DFT results

HSE06@PBE predicts that Sr2HfSnO6 (P4/m) (same cell size and shape as Sr2HfPbO6) has a theoretical band gap of 4.40 eV.
PET-OMat-S+D3(BJ) (machine-learned potential) predicts that rhombohedral Al4C3 (R-3m) (+1.5% biaxial strain parallel to (0001)) has an energy relative to the unstrained structure of 6.770 meV atom⁻¹ and an average in-plane normal stress (+ tensile, − compressive) of 6.117 GPa.
SCAN predicts that wurtzite CdSe (wurtzite-type initial configuration) has a theoretical minimum direct energy gap of 0.989 eV. Experimentally, it has a band gap of 1.74 eV (hexagonal).
optB86b-vdW predicts that HfZr2Nb2N5 (R3m) (-0.8% biaxial strain parallel to (0001)) has a theoretical band gap of 0.00 eV.
HSE03 gives TiSn2S4Se2 (P3m1) (+6.75% shear strain between [1-100] and [0001]) a theoretical minimum direct energy gap of 0.876 eV.
revPBE gives Au3PdSn4 (P-3m1) a mean atomic volume of 23.8 Å³ per atom.
DFT-PBEsol gives an isolated sheet of GeTe (remark: doubtful: the gap is so narrow that the bands may be crossed or inverted) a theoretical minimum direct energy gap of 0.673 eV.
DFT-r2SCAN predicts that WSn2 (P6_222) has a mean atomic volume of 19.5 Å³ per atom.
DFT-PBE gives SnSi2Ge3 (Cm) a Hill-averaged shear modulus G_H of 43.70 GPa and a polycrystalline Young's modulus (Hill) of 105.8 GPa.
DFT-PBEsol predicts that HfWCN (R3m) has an electronic density of states near the Fermi level (within about 0.2 eV) of 0.300 states/eV per atom and an average electron speed at the Fermi level of 6.712 10⁵ m/s.
DFT-r2SCAN predicts that Pb3GeSn2 (P3m1) (at 6 GPa) has a (V − V_0)/V_0 of -11.41 %.
rSCAN gives Ge2As2Te5 (P-3m1) (+0.8% biaxial strain parallel to (0001)) (remark: doubtful: the gap is so narrow that the bands may be inverted) an electron effective mass m* of 0.06 mₑ.
optB88-vdW predicts that NaLiAl2Se4 (C2221) has a formation energy per atom of -1.16 eV/atom.
rigid-ion Morse (force field) predicts that Li2GeO3 (Cmc2_1) (-1.6% biaxial strain parallel to (001)) has a mean atomic volume of 10.8 Å³ per atom. As measured, unstrained Li2GeO3 (Cmc21) has a volume of 10.66 Å³/atom (diffraction).
GFN1-xTB (tight binding) gives cubic GaP a mean atomic volume of 22.5 Å³ per atom. Measurements on it find a volume of 20.24 Å³/atom (diffraction).
DFT-r2SCAN gives hcp Pd (P6_3/mmc) (-2% biaxial strain parallel to (10-10)) an electronic density of states near the Fermi level (within about 0.2 eV) of 2.183 states/eV per atom, an energy relative to the unstrained structure of 6.475 meV atom⁻¹ and an average in-plane normal stress (+ tensile, − compressive) of -3.492 GPa.